First-principles data

When MgZnSi2O6 (space group C2/c) is calculated with r2SCAN, the ΔH_f is -2.77 eV/atom.
When Cd2P2Se6 (space group R-3) is calculated with HSE06, the computed E_g^dir is 2.42 eV.
We ran r2SCAN on KCaGa2Sn2 (space group P63/mmc) and found that its magnetization M is 0.00 μB per atom.
We ran r2SCAN+U on CrVO4 (space group P2/c) and found that its computed bandgap energy is 1.08 eV. Measurements on CrVO4 (Cmcm) find an optical gap of 2.62 eV (from a Tauc plot for direct transitions, at room temperature, by optical absorption, on a pressed polycrystalline pellet).
We ran r2SCAN on Ir3Al2Si4 (space group C2/m) and found that its magnetization M is 0.00 μB per atom.
We ran r2SCAN+rVV10 on MnCu4Te2 (space group R-3m) and found that its computed bandgap energy is 0.00 eV.
We ran PBE on CrMnP (space group P-62m) and found that its average volume per atom is 12.0 Å³/atom.
We ran HSE06 on Lu2S3 (space group R-3c) and found that its computed E_g^dir is 3.89 eV, its density is 6.19 g/cm^3 and its energy relative to the most stable decomposition products is 15 meV per atom. When it is measured, the density is 6.26 g/cm³ (rhombohedral, 298 K).
When FeNiPt2 (space group I4/mmm) is calculated with r2SCAN, the density is 15.50 g/cm^3, the energy relative to the most stable decomposition products is 17 meV per atom, the cohesive energy of the solid is 5.46 eV/atom and the D(E_F) is 0.85 per eV per atom. Experimentally, FeNiPt2 (ferronickelplatinum, P4/mmm) has a density of 15.39 g/cm³.
When Cs2KSb3 (space group C2) is calculated with HSEsol, the average volume per atom is 45.1 Å³/atom.
When TlAuSe2 (space group Pmmm) is calculated with r2SCAN, the average volume per atom is 28.7 Å³/atom.
We ran r2SCAN+rVV10 on Ag2ZnGeTe4 (space group I-42m) and found that its density is 5.97 g/cm^3, its energy relative to the most stable decomposition products is 23 meV per atom and its cohesive energy of the solid is 2.91 eV/atom.
When NaCl-type BaS is calculated with HSEsol, the magnetization M is 0.00 μB per atom.
We ran r2SCAN on NiCoMnSe3 (space group Cc) and found that its average volume per atom is 21.8 Å³/atom.
We ran r2SCAN on Sr2GaRuO6 (space group P4/mcc) and found that its magnetization M is 0.00 μB per atom.
When Ba2YbWO6 (space group Fm-3m) is calculated with r2SCAN, the largest site-resolved magnetic moment is 0.28 μ_B and the saturation magnetization is 0.00 T.
When NaLiBa2F6 (space group P21/c) (metal: Li) is calculated with r2SCAN, the reduction potential vs. Li is 0.53 V, the theoretical Li capacity of the first reduction plateau is 64 mAh/g, the anodic limit vs. Li is 6.40 V and the Q_ox (first step, Li extraction) is 64 mAh/g.
We ran r2SCAN+rVV10 on V2ClF5 (space group C2/m) and found that its magnetization M is 0.00 μB per atom.
When Li3Zn2ScS5 (space group P3m1) is calculated with r2SCAN, the density is 3.04 g/cm^3 and the cohesive energy of the solid is 3.80 eV/atom.
We ran r2SCAN+rVV10 on LiCu3HfS4 (space group P-43m) and found that its computed bandgap energy is 2.23 eV.
We ran r2SCAN+rVV10 on EuCuSeF (space group P4/nmm) and found that its magnetization M is 1.75 μB per atom.
When Ti3Cr3Si2B (space group P-62m) is calculated with r2SCAN, the magnetization M is 0.50 μB per atom.
We ran an optimally tuned hybrid with spin-orbit coupling on defect chalcopyrite CdAl2Te4 (space group I-4) and found that its computed bandgap energy is 2.74 eV.
We ran r2SCAN on Ca3La3Lu3Ir (space group P63/mmc) and found that its density is 6.01 g/cm^3, its energy relative to the most stable decomposition products is 113 meV per atom, its cohesive energy of the solid is 3.97 eV/atom and its D(E_F) is 0.81 per eV per atom.
When Li2Ni5H7 (space group C2/m) is calculated with r2SCAN, the average volume per atom is 6.3 Å³/atom.
When BaScO2F (space group P4/mmm) is calculated with r2SCAN, the magnetization M is 0.00 μB per atom.
When MgAlSi (space group Pnma) is calculated with r2SCAN, the shear modulus μ is 36 GPa and the Young's modulus (Y) is 94 GPa.
When NaBO2 (space group P21) is calculated with r2SCAN+rVV10, the density is 2.71 g/cm^3, the energy relative to the most stable decomposition products is 39 meV per atom and the cohesive energy of the solid is 5.71 eV/atom. Experimentally, NaBO2 (R-3c) has a density of 2.5 g/cm³.
When LiZn2InSe4 (space group Pmn21) is calculated with G0W0 with the Wannier-Mott model (from r2SCAN) (remark: with the Wannier-Mott model standing in for that equation), the computed E_g^opt (G0W0+BSE) is 2.82 eV.
We ran PBE on BaSr2ScSe4Cl (space group I4/mcm) and found that its average volume per atom is 29.3 Å³/atom.
We ran r2SCAN+U on Cs2CoAuF6 (space group I4/mmm) and found that its average volume per atom is 17.4 Å³/atom.
When Eu2Ga3Ge (space group P-6m2) is calculated with r2SCAN, the largest site-resolved magnetic moment is 6.83 μ_B, the saturation magnetization is 0.00 T, the abs((N_↑ − N_↓)/(N_↑ + N_↓)) at E_F is 0.0 % and the energy change from FM to the most stable non-FM ordering is -4 meV per magnetic atom.